Crystal & Theory & Result & expt. \\
\hline
zircon VLuO4 & r2SCANh & calculated bandgap energy 4.2 eV & band gap = 3.87 eV (luminescence excitation spectra) \\
wurtzite LiI & r2SCAN+rVV10 & calculated density 3.46 g/cm³; decomposition energy ΔEd (compound minus competing phases) -937 meV per atom; cohesive energy of the solid 2.90 eV atom⁻¹ & LiI (Fm-3m): cohesive energy = 130 kcal/mol (heat of vaporization); LiI (cubic, Fm-3m): density = 4.08 g/cm³ \\